Computed values

Mg₃Cd₂Zn₃O₈ (space group Cm, #8), under an applied pressure of 6 GPa by DFT (r2SCAN) => mean atomic volume 12.4 Å³ per atom
Cd₅ZnSSe₅ (space group P3m1, #156), under biaxial strain of -3% in the (0001) plane, other dimensions fixed by DFT (PBEsol) => average electron effective mass 0.07 m0
C₈H₅ClAs₄ (space group P-1, #2) by DFT-LDA (remark: doubtful) => average electron effective mass 1.85 m0
SiS2 (space group C2/m) by PBEsol+D3(BJ) (remark: doubtful) => directional harmonic mean hole mass ⟨1/m_h*⟩⁻¹ 0.405 m0
Zn2SnSiSb4 (space group I-4) by WC => mean atomic volume 29.6 Å³ per atom
TiCo2PtAl2 (space group Amm2) by DFT (PBEsol) => DOS near E_F (about ±0.2 eV) 0.599 states/eV per atom, spin polarisation in the vicinity of the Fermi level 11.50 %, maximum local spin moment 0.436 Bohr magnetons
Fe₁₄CoPb (space group Cmmm, #65) by optPBE-vdW (remark: doubtful: it includes the strain energy of another functional's geometry) => formation energy per atom 0.17 eV per atom
VSe (space group P6₃/mmc, #194), -2.4% (10-10) biaxial strain by PBEsol+DMFT (remark: not the ground state) => largest long-lived d-shell local moment in the paramagnetic state 2.917 Bohr magnetons, maximum equal-time d-shell moment 3.077 Bohr magnetons
galena (PbS) (space group Fm-3m, #225), under biaxial strain of +1% in the (110) plane, other dimensions fixed by DFT (PBEsol) => minimum optical phonon frequency ω_min at the Γ point (imaginary modes negative) 47.95 1/cm
Ni₃Fe (space group I4/mmm, #139) by r²SCAN+rVV10 => mean atomic volume 10.7 Å³ per atom; vs measured: Ni3Fe (Pm-3m): volume = 11.14 Å³/atom (diffraction)
C6N6O3 (space group P21/c) by r²SCAN+D3(BJ) (remark: doubtful: two programs disagree under rVV10) => c-axis length 6.629 Å; vs measured: a = 13.639, b = 8.899, c = 6.925 Å (single crystal, 293 K, single-crystal diffraction, on the paper's own axes)
Ba₄Pt₂AuZn (space group P-6m2, #187), +0.8% (11-20) biaxial strain by DFT (r2SCAN) => calculated electronic band gap 0.00 eV
chalcopyrite CuGaS₂ (space group I-42d, #122) by DFT (r2SCAN) => elastic tensor component C13 71.28 GPa, elastic tensor component C33 119.7 GPa, elastic tensor component C44 52.59 GPa, Poisson's ratio (Voigt–Reuss–Hill average) 0.307, longitudinal sound velocity v_l (polycrystalline) 5.611 km/s, v_t (polycrystal) 2.960 km/s
SrLiSb (space group P6₃/mmc, #194) by WC => average electron effective mass 0.31 m0
YHfNi₂ (space group P4/mmm, #123) by DFT (r2SCAN) => DOS near E_F (about ±0.2 eV) 0.761 states/eV per atom, ⟨v_F⟩ 4.137 10⁵ m/s
Pd₈Ni₃Pt (space group P1, #1) by hybrid DFT (HSE06) => calculated electronic band gap 0.00 eV
Ag₄Au₅Mn (space group P2/m, #10) by hybrid DFT (HSE06) (remark: not the ground state) => formation energy per atom -0.12 eV per atom
ScBiO₄ (space group Cmmm, #65), -0.5% (010) biaxial strain by hybrid DFT (HSE06) => mean atomic volume 12.7 Å³ per atom
alpha-MoB₂ by r²SCAN+rVV10 => elastic tensor component C13 240.9 GPa, elastic tensor component C33 398.9 GPa, elastic tensor component C44 152.8 GPa, Poisson's ratio (Voigt–Reuss–Hill average) 0.274, longitudinal sound velocity v_l (polycrystalline) 8.519 km/s, v_t (polycrystal) 4.750 km/s
tetragonal CaTiO3 (space group I4/mcm), +0.75% uniaxial strain along [110] by hybrid DFT (HSE06) => average lateral strain -0.148 %
CuInSi₂O₆ (space group R3, #146), +1% (0001) biaxial strain by DFT (PBEsol) => mean atomic volume 9.9 Å³ per atom
AgLaPt₂Al₂ (space group P-3m1, #164), with the lattice vectors of MgLaPt₂Al₂ by SCAN+rVV10 => DOS near E_F (about ±0.2 eV) 0.492 states/eV per atom
La₂Bi₄O₈BrCl (space group I4/mmm, #139) by hybrid DFT (HSE06) => calculated electronic band gap 2.10 eV
K₂Ag₂TiSe₄ (space group C222, #21) by hybrid DFT (HSE06) => calculated electronic band gap 2.21 eV